crystal  symmetry  case  theory  remark  result  experiment
Hf5CN4  I4/m, No. 87  -  PBE  -  D(E_F) 0.248 states/eV per atom  -
Sr2Mn2SiGe  Pmm2, No. 25  -  PET-OMat-S (machine-learned potential)  -  V/N 25.4 Å^3/atom  -
TlAlO2  Fd-3m  -  HSE06@PBE  -  computed energy gap 3.56 eV  -
YBi2  Cmce, No. 64  -  PBEsol  -  DOS within ~0.4 eV of E_F 0.425 states/eV per atom  -
zinc-blende CuCl  F-43m  +3% uniaxial strain along [110]  GW (G0W0@PBE)  -  computed lowest direct bandgap 1.413 eV  unstrained CuCl (F-43m): band gap = 3.4 eV
yttrium orthoaluminate  Imma, No. 74  uniaxial ε_[100] = -2.25%, ε_⊥ = 0  r2SCAN  -  computed lowest direct bandgap 4.969 eV  -
Cu2InAlO4  P2/m  -  PBEsol  doubtful  ε_s 9.5  -
naquite (iron monosilicide)  -  under 12 GPa pressure  PET-OMAD-S (machine-learned potential)  without LO-TO splitting  ω_max(Γ) 504 cm^-1  FeSi (cubic B20, P213) at ambient pressure: highest zone-centre phonon = 436 cm⁻¹ (Raman scattering)
GaAl2Sb3  Imm2, No. 44  ε_[010] = +1%, uniaxial  PBE  -  first-shell Ga bond distance (max.) 2.701 Å; avg. transverse strain ε_T -0.241 %  -
TaMoRu3Co3  P4mm, No. 99  -  MACE-MPA-0 (machine-learned potential)  without LO-TO splitting  ω_max(Γ) 215 cm^-1  -
wurtzite zinc sulfide  P6_3mc, No. 186  -  revPBE  -  ΔE_f -0.73 eV/atom  ZnS (zincblende, F-43m): formation enthalpy = -1.068 eV/atom (298.15 K)
HfNb3O8  Pmmm  -0.8% biaxial strain in the (001) plane  r2SCAN  -  DOS within ~0.4 eV of E_F 0.387 states/eV per atom; energy relative to the unstrained structure 2.924 meV per atom; half-trace of the in-plane stress tensor (compression negative) -4.705 GPa  -
In2GaAlS6  Cm, No. 8  -  LDA  -  computed energy gap 1.25 eV  -
SnSi5  P3m1, No. 156  ε_biax = +0.5% in the (0001) plane  PET-MAD-S 1.6 (machine-learned potential)  -  V/N 22.5 Å^3/atom  -
BaSrHf2O6  P4/mmm  -  revPBE  doubtful: it includes the strain energy of another functional's geometry  ΔE_f -3.30 eV/atom  -
YAlN2  R-3m, No. 166  -  PBE  -  Debye temperature derived from elastic moduli 602.7 K  -